[PET-OMat-S (machine-learned potential)] orthorhombic dicobalt phosphide: ΔE_f = -0.53 eV atom⁻¹; vs experimental value: formation enthalpy = -46.9 kcal/mol (298 K)
[SevenNet-0 (machine-learned potential)] monoclinic Zr₂HfPbSi₂O₁₂ (C2): ΔE_f = -2.61 eV atom⁻¹
[MS2] chalcopyrite cadmium germanium diarsenide (I4̄2d) (remark: doubtful: it includes the strain energy of another functional's geometry): ΔE_f = -0.06 eV atom⁻¹; vs experimental value: formation enthalpy = -64.8 kJ/mol
[PET-MAD-S 1.6 (machine-learned potential)] orthorhombic Zr₂NbC₃ (Immm): ΔE_f = -0.94 eV atom⁻¹
[PBEsol] cubic CsRbZrCl₆ (F4̄3m): ΔE_f = -2.07 eV atom⁻¹
[SevenNet-0 (machine-learned potential)] orthorhombic Al₂TaNbO₈ (Immm): ΔE_f = -2.81 eV atom⁻¹
[PW91] Na2BaCdSb2 (Pmc21) (remark: doubtful: it includes the strain energy of another functional's geometry): ΔE_f = -0.63 eV atom⁻¹
[r²SCAN+rVV10+SOC] rhombohedral ReSTe (R3m): ΔE_f = -0.05 eV atom⁻¹
[r2SCAN] monoclinic BaPbSO₅ (Cm): ΔE_f = -2.12 eV atom⁻¹
[PBEsol] In3GaSb2P2 (Amm2): ΔE_f = -0.09 eV atom⁻¹
[PBE] rhombohedral Hg₂PBr (R3m): ΔE_f = -0.13 eV atom⁻¹
[optB88-vdW] monoclinic CaCd₂C₃N₆ (C2/m) (remark: doubtful: it includes the strain energy of another functional's geometry): ΔE_f = -0.36 eV atom⁻¹
[PBE+D3(BJ)] InGaSSe (Cm), sheet, 1 layer: ΔE_f = -0.52 eV atom⁻¹
[LDA] tetragonal SnSi₅ (I4̄m2) (remark: doubtful: it includes the strain energy of another functional's geometry): ΔE_f = 0.09 eV atom⁻¹
[r²SCAN+rVV10] β-NaFeO2-type LISe: ΔE_f = -1.03 eV atom⁻¹
[PBE+D3(BJ)] hexagonal niobium(IV) selenide (P6₃/mmc): ΔE_f = -0.85 eV atom⁻¹
[PET-OMat-S (machine-learned potential)] rhombohedral AlCu (R3̄m): ΔE_f = -0.13 eV atom⁻¹; vs experimental value: AlCu (C2/m): formation enthalpy = -9.8 kcal/mol (298 K)
[PBEsol] orthorhombic potassium metastannate (Pnma): ΔE_f = -1.69 eV atom⁻¹
[PBE] monoclinic In₄Ga₂As₃Sb₃ (Cm): ΔE_f = -0.17 eV atom⁻¹
[PET-OMAD-S (machine-learned potential)] orthorhombic TiNbGe₄ (F222): ΔE_f = -0.49 eV atom⁻¹
[r2SCAN] RbNaTa4O12 (F-43m) (remark: doubtful: it includes the strain energy of another functional's geometry): ΔE_f = -2.66 eV atom⁻¹
[LDA] trigonal Hf₂Zr₂S₃Se₅ (P3m1): ΔE_f = -1.48 eV atom⁻¹
[PBE] B2 IrAl (Pm-3m) (remark: doubtful: it includes the strain energy of another functional's geometry): ΔE_f = -0.92 eV atom⁻¹; vs experimental value: formation enthalpy = -185 kJ/mol, or -0.961 eV per atom (give or take 0.018, by direct synthesis calorimetry)
[PBE] α-germanium monoselenide (Pnma) (remark: doubtful: it includes the strain energy of another functional's geometry): ΔE_f = -0.23 eV atom⁻¹; vs experimental value: formation enthalpy = -50.3 kJ/mol (298.15 K)
[rev-vdW-DF2] rhombohedral SnHfO₃ (R3̄), ultrathin sheet, 1 layer thick: ΔE_f = -2.73 eV atom⁻¹
[PET-OMAD-S+D3(BJ) (machine-learned potential)] rhombohedral ordered AlP₀.₅As₀.₅ (R3m): ΔE_f = -0.43 eV atom⁻¹
[PET-OMAD-S+D3(BJ) (machine-learned potential)] beta-GaS (P63/mmc), sheet, 1 layer: ΔE_f = -0.66 eV atom⁻¹
[PBE+D3] monoclinic Mg₂CdHg₃Te₆ (C2): ΔE_f = -0.41 eV atom⁻¹
[r2SCAN] tetragonal WNbO₄ (P4̄2₁m) (remark: doubtful: it includes the strain energy of another functional's geometry): ΔE_f = -2.43 eV atom⁻¹
[PBEsol] rhombohedral HgPbSTe (R3m): ΔE_f = -0.22 eV atom⁻¹
[PET-MAD-S 1.6 (machine-learned potential)] rhombohedral Pb₃Sn₂S₄Se (R3m): ΔE_f = -0.59 eV atom⁻¹
[PBEsol] Sr2ZrTiO6 (Fm-3m): ΔE_f = -3.31 eV atom⁻¹